PbC4O4 (I41/amd): theory against experiment

Lattice constant a: experiment: 7.284 Å (SrADC type, tetragonal, 300 K, X-ray diffraction) | calculated: HSE06 7.406 Å
Lattice constant c: experiment: 10.325 Å (SrADC type, tetragonal, 300 K, X-ray diffraction) | calculated: HSE06 10.36 Å